Computed values

When the (11-20) surface of CdBiSb (space group P3m1) (8.5 Å film) is calculated with DFT-HSE06, the computed energy band gap is 0.0 eV. We ran vdW-DF3-opt1 on Mo1 Ta1 W2 (space group Immm) and found that its computed energy band gap is 0.0 eV. We ran DFT-HSE06 on a (110) film of TiPt (about 8 Å thick, with Pd for the outermost Pt) and found that its computed energy band gap is 0.0 eV. When Ge2 Sn1 Te6 (space group C2/c) is calculated with DFT-HSE06, the computed energy band gap is 0.8 eV. We ran DFT-HSE06 on Ce1 Ru4 Sn6 (space group I-42m) and found that its computed energy band gap is 0.2 eV. We ran HISS on Pd2Ni (space group Immm) and found that its computed energy band gap is 0.0 eV. When the (010) surface of Mn2 S4 Ti1 (space group Cm) (8.0 Å thick film) is calculated with GAM, the computed energy band gap is 0.0 eV. In the lab, ZnIn2S4 (hexagonal layered, P63mc) shows a band gap of 2.88 eV (few layers, 20 layers, optical absorption). We ran HSE06+D3(BJ) on a sheet of ZnIn2S4 (space group R3m) (1 layer) and found that its computed energy band gap is 0.2 eV. We ran DFT-HSE06 on the (010) surface of laurionite-type BaHOCl (11.9 Å thick film) and found that its computed energy band gap is 5.6 eV. When C1 Cu2 La1 Os2 (space group P4/mmm) is calculated with DFT-HSE06, the computed energy band gap is 0.0 eV. When Cd3 Se1 Sn2 Te4 (space group I4/mmm) is calculated with DFT-HSE06, the computed energy band gap is 0.0 eV. When Hg1 Se1 Sn2 Te2 (space group C2) is calculated with DFT-r2SCAN, the computed energy band gap is 0.0 eV. When Bi2 Cs2 Hg1 Rb2 (space group R-3m) is calculated with MS0, the computed energy band gap is 0.6 eV. When the (100) surface of Ca2 Hf3 O8 (space group C2/m) (5.2 Å thick film) is calculated with DFT-HSE06, the computed energy band gap is 4.4 eV. In experiments on CdSe0.8Te0.2 (alloy, P63mc), the band gap is 1.56 eV (film, optical absorption). We ran HSE03 on the (100) surface of ordered CdSe0.8Te0.2 (space group I-4) (4.9 Å thick film) and found that its computed energy band gap is 2.1 eV. When CdSnO3 (Pnma) is measured, the band gap is 3.0 eV (powder). When CdSnO3 (space group R3c) is calculated with DFT-HSE06, the computed energy band gap is 2.5 eV.